DFT results

Al5PAsSb3 in Imm2
functional: GW (G0W0@PBEsol)
computed band gap: 1.6 eV

Sc$_{2}$H$_{2}$ClBr$_{3}$ in No. 156
functional: DFT-LDA
formation energy: -1.9 eV per atom

Cd$_{2}$Al$_{2}$O$_{5}$ in No. 46
functional: SevenNet-l3i5 (machine-learned potential)
remark: without LO-TO splitting
highest zone-center phonon frequency: 784 cm⁻¹

MgHf2Au3 in P4/mmm, at 5 GPa
functional: r2SCAN meta-GGA
volume: 18 Å³ per atom

ordered BaTe$_{0.25}$Se$_{0.75}$ in No. 166
functional: SevenNet-l3i5 (machine-learned potential)
formation energy: -2.0 eV per atom

CdSn$_{2}$Br$_{6}$ in No. 12
functional: rVV10
computed band gap: 2.2 eV

Li2Be2PAs in P-6m2
functional: HSE06 hybrid DFT
computed band gap: 1.9 eV

VNi$_{2}$Zn in No. 123
functional: DFT (PBEsol)
resistivity times mean free path, ρλ (mean over directions): 8.625 10⁻¹⁶ Ω m²
resistivity times mean free path, ρλ (in the basal plane): 8.595 10⁻¹⁶ Ω m²
resistivity times mean free path, ρλ (along c): 8.684 10⁻¹⁶ Ω m²
Poisson's ratio (Hill average): 0.311
longitudinal speed of sound in a polycrystal: 6.064 km/s
transverse speed of sound in a polycrystal: 3.179 km/s

BaSrMgMoO$_{6}$ in No. 216
functional: EV93
remark: doubtful
hole mass (harmonic mean over directions): 1.573 m_e

Mg$_{2}$B in No. 166
functional: BLYP
volume: 16 Å³ per atom

PoAlGaO$_{4}$ in No. 119
functional: DFT (PBEsol)
remark: without LO-TO splitting
highest zone-center phonon frequency: 800 cm⁻¹

In$_{2}$GaAlAs$_{4}$ in No. 82
functional: PET-MAD-S 1.6 (machine-learned potential)
volume: 25 Å³ per atom

MnZrF$_{6}$ in No. 148
functional: r2SCAN meta-GGA
net magnetic moment: 0.6 μB per atom

Cu$_{2}$SnO$_{2}$ in No. 15, in the unit cell of Cu$_{2}$PbO$_{2}$
functional: HSE06 hybrid DFT
computed band gap: 1.7 eV

rocksalt CaTe in No. 225, +1.5% isotropic strain within the (110) plane
functional: HSE06 hybrid DFT
computed band gap: 2.3 eV
experiment: unstrained CaTe (Fm-3m): optical gap = 4.1 eV

LuInSe$_{2}$ in No. 38
functional: SevenNet-0 (machine-learned potential)
remark: doubtful: it relaxed to a cell whose proportions differ from the given one's by over 8%
formation energy: -1.0 eV per atom